[r2SCAN+rVV10] Bi2MgTiO6 (bismuth magnesium titanate) [Pc]: bulk modulus B_0 = 102 GPa
[DFT-r2SCAN] Pb8In15AlO40 [Cm]: theoretical band gap = 0.9 eV
[the study of a defect (r2SCAN+rVV10, against HSE06's band edges, with one trapped carrier's self-interaction removed)] Zn2TeSe [R3m], substitutional Ge on the Te site (Ge_Te): mid-gap defect formation energy in the most favourable chemical-potential limit = 1.76 eV, formation energy of the defect on its preferred site (Fermi level at midgap, most favourable chemical potentials) = 1.76 eV
[DFT-r2SCAN] Nb7Si8O32As [Fmm2]: formation energy = -2.7 eV atom⁻¹
[r2SCAN+rVV10] InAuZr [P-62m]: theoretical density = 11.09 g cm⁻³, energy relative to competing phases = 95 meV atom⁻¹, E_coh per atom = 4.66 eV atom⁻¹, electronic DOS g(E_F) = 0.56 per eV per atom
[DFT-r2SCAN] Sn3Zr5 [P63/mcm]: volume = 23 Å3/atom
[r2SCAN+rVV10] SnBeAsP [Cc], (110)-oriented surface (remark: may be polar): surface energy σ = 1.1 J/m²
[r2SCAN+rVV10] YInSe3 [R3m], neutral Se vacancy: vacancy-induced change in total magnetic moment = 0.00 μB
[r2SCAN+rVV10] WNbS4 [Pmmn]: magnetization M = 0.0 μB/atom
[r2SCAN+rVV10] red zinc diphosphide: shear modulus of elasticity = 47 GPa, E = 118 GPa [measured: shear modulus 39.3 GPa (single crystal, ultrasonic velocities)]
[DFT-r2SCAN] Ti8ON [P4/mmm] (remark: the magnetic order is undecided): maximum atomic magnetic moment μ_max = 0.44 μB, saturation magnetization = 0.00 T, absolute spin polarisation at the Fermi level = 0.00 %, ferromagnetic stabilization energy relative to the lowest competing magnetic order = -3 meV per magnetic atom
[r2SCAN+rVV10] MgAg2SiTe4 [I-42m]: volume = 31 Å3/atom
[the study of adsorption in BEEF-vdW (on RPBE's structures)] Ga6CuPd2 [P-3m1], (01-11)-oriented surface: Bayesian error estimate for the OH adsorption energy (BEEF-vdW) = 0.13 eV, Bayesian error estimate for the OOH adsorption energy (BEEF-vdW) = 0.25 eV, BEEF-vdW error estimate for the adsorption energy of OH relative to that of OOH = 0.17 eV
[DFT (LDA)] Hf2C [P-3m1]: magnetization M = 0.0 μB/atom
[r2SCAN+rVV10] AlNi15Hf4 [P4/mmm] (remark: the magnetic order is undecided): maximum atomic magnetic moment μ_max = 0.15 μB, saturation magnetization = 0.01 T, absolute spin polarisation at the Fermi level = 63 %, ferromagnetic stabilization energy relative to the lowest competing magnetic order = 0.0 meV per magnetic atom
[r2SCAN+rVV10] ThSiS [I4/mmm]: shear modulus of elasticity = 69 GPa, E = 171 GPa
[the study of a defect in HSE06 (with r2SCAN's lattice and size correction)] BaTa2O6 (barium metatantalate) [P-31m], substitutional Sc on the Ba site (Sc_Ba): donor level below the CBM (HSE06) = 1.26 eV, defect acceptor charge transition level (CTL) relative to E_V from the HSE06 hybrid functional = 4.75 eV, HSE06 ionization energy of the deepest defect level, measured from the nearer band edge = 1.26 eV
[an optimally tuned hybrid (PBE-based)] CdBeGe2As4 [I-4]: tuned amount of Fock exchange in the short range = 24.2 %, quadratic spread of the Wannier function used to tune the functional = 3.87 Å²
[r2SCAN+rVV10] CdPb2TeO6 [P21/c]: shear modulus of elasticity = 36 GPa, E = 99 GPa
[DFT-r2SCAN] Li3Rh2Bi2 [R-3m]: theoretical density = 8.70 g cm⁻³, energy relative to competing phases = 32 meV atom⁻¹, E_coh per atom = 3.30 eV atom⁻¹, electronic DOS g(E_F) = 0.20 per eV per atom
[DFT-r2SCAN] Os (osmium) [P63/mmc]: magnetization M = 0.0 μB/atom
[HSE06 with spin-orbit coupling] Sc2Te3 (scandium sesquitelluride) [Fddd]: theoretical band gap = 0.2 eV
[DFT-r2SCAN] InCuDy [P-62m]: bulk modulus B_0 = 85 GPa
[DFT-r2SCAN] Cu3SiS4 [I-42m]: formation energy = -0.5 eV atom⁻¹
[DFT-r2SCAN] HfPb2F8 [C2/m], (201)-oriented surface: surface energy σ = 0.2 J/m²
[RPBE] Pt2MgGe [Cmcm], (130)-oriented surface: H adsorption energy (RPBE) = -0.32 eV, S adsorption energy (RPBE) = -0.904 eV, RPBE adsorption energy of H relative to that of S = 0.58 eV
[r2SCAN+rVV10] BiGa2La5 [I4/mcm], (112)-oriented surface: work function Φ = 2.6 eV
[DFT-r2SCAN] Sn3Sr9O2 [P-3m1]: shear modulus of elasticity = 32 GPa, E = 76 GPa
[r2SCAN+rVV10] WOF4 (tungsten(VI) oxytetrafluoride) [I4]: magnetization M = 0.0 μB/atom
[DFT-r2SCAN] HfIr2 [Cmmm], (100) surface: surface energy σ = 2.8 J/m²
[DFT-r2SCAN] Y2Mn3RuGe4 [P-4m2]: theoretical band gap = 0.0 eV
[DFT-PBEsol] Pd2Y5Te2 [Cmce]: bulk modulus B_0 = 69 GPa